cubic NO2 (nitrogen dioxide) (Im-3, no. 204), under 4 GPa by DD-RSH-CAM => calculated minimum direct energy gap 7.240 eV
trigonal Ba3Ga3Ge2SbO14 (P321, no. 150) by TPSS => calculated minimum direct energy gap 3.551 eV
monoclinic CsKCd2SPo2 (Cm, no. 8) by HSE => calculated minimum direct energy gap 1.672 eV
rhombohedral H4GeNCl3 (R3, no. 146), under 1 GPa by evGW@r2SCAN => calculated minimum direct energy gap 4.534 eV
monoclinic SrYScTe4 (P2/m, no. 10), biaxially strained by +2.4% in the (001) plane by HSE => calculated minimum direct energy gap 1.415 eV, energy relative to the unstrained structure 8.464 meV per atom, average in-plane normal stress (+ tensile, − compressive) 1.530 GPa
tetragonal Cd2AgAlTe4 (I-42m, no. 121) by HSE => calculated minimum direct energy gap 1.763 eV
CsZn4P3 (P4/mmm) by TPSS => calculated minimum direct energy gap 0.194 eV
In2Ga2SSe3 (Pm), -3% biaxial strain in the (001) plane by rVV10 => calculated minimum direct energy gap 0.741 eV
tetragonal CsMgP (P4/nmm, no. 129) by DD-r2SCANH => calculated minimum direct energy gap 2.432 eV
monoclinic Sn2Ge3S2Te3 (Cm, no. 8), +0.5% uniaxial deformation along [100] by DD-r2SCANH => calculated minimum direct energy gap 0.843 eV
MgSiN2 (I-42d), at 15 GPa by HSE => calculated minimum direct energy gap 4.974 eV [observed: MgSiN2 (Pna21): smallest direct gap 6.35 eV (film, optical transmittance)]
HfSnO4 (C2/m) by HSE => calculated minimum direct energy gap 4.857 eV
chalcopyrite silver aluminum telluride, -1.6% uniaxial deformation along [110] by HSE => calculated minimum direct energy gap 2.078 eV [observed: unstrained AgAlTe2 (I-42d): band gap 2.3 eV]
monoclinic Ag4SiGeS6 (Cm, no. 8) by HSE => calculated minimum direct energy gap 1.228 eV
chalcopyrite beryllium silicon nitride, under 5 GPa by r²SCAN => calculated minimum direct energy gap 4.216 eV
tetragonal Zr2N2O (I4/mmm, no. 139) by HSE => calculated minimum direct energy gap 3.073 eV
Mg3Hg2Se3Te2 (Cm) by HISS+SOC => calculated minimum direct energy gap 1.423 eV, orientationally averaged effective hole mass (harmonic average) 0.312 m_0
2H-tungsten diselenide (P6_3/mmc, no. 194), +1.2% [11-20]/[1-100] shear strain by HISS => calculated minimum direct energy gap 2.124 eV [observed: unstrained WSe2 (2H, P63/mmc): smallest direct gap 1.73 eV]
ZrTi2O6 (Cm) by AK13 => calculated minimum direct energy gap 3.319 eV
rhombohedral ordered Mg0.4Cd0.6S (R3m, no. 160), biaxially strained by -0.75% in the (0001) plane by HSE => calculated minimum direct energy gap 2.694 eV
GaAl3As4 (P-4m2) by GW (G₀W₀@HSE06) => calculated minimum direct energy gap 2.186 eV [observed: Ga0.25Al0.75As (alloy, F-43m): smallest direct gap 2.42 eV (300 K, Schottky barrier photoresponse)]
Ag2S3 (Fdd2) by HLE17 => calculated minimum direct energy gap 1.888 eV
monoclinic Pb2BiNbO6 (C2/m, no. 12), in the Ba2BiNbO6 lattice by GGA-PBEsol => calculated minimum direct energy gap 1.791 eV
orthorhombic InAl2BAs4 (Amm2, no. 38) by HISS+SOC => calculated minimum direct energy gap 0.864 eV
monoclinic K2YBiS4 (P2/m, no. 10), +2.25% uniaxial deformation along [100] by HISS+SOC => calculated minimum direct energy gap 2.614 eV, energy relative to the unstrained structure 3.280 meV per atom, uniaxial normal stress (compression negative) 1.784 GPa
Mg2CdZnO4 (P-4m2), +0.5% uniaxial strain along [001] by M06-SX => calculated minimum direct energy gap 3.179 eV
rhombohedral In2S2Se (R-3m, no. 166) by vdW-DF-cx (remark: doubtful: the gap is so narrow that the bands may be crossed or inverted) => calculated minimum direct energy gap 0.586 eV
monoclinic CaN2Cl2 (C2/m, no. 12), biaxially strained by +1.6% in the (001) plane by evGW@r2SCAN => calculated minimum direct energy gap 11.01 eV
CdMgZnSSe2 (Cc) by r²SCAN => calculated minimum direct energy gap 2.167 eV
orthorhombic Zn4SSe2Te (Pmm2, no. 25) by r²SCAN => calculated minimum direct energy gap 1.588 eV
orthorhombic CaO2 (calcium peroxide) (Immm, no. 71), biaxially strained by -2.25% in the (100) plane by DSH => calculated minimum direct energy gap 7.017 eV
pyrite-type zinc peroxide by HSE => calculated minimum direct energy gap 4.584 eV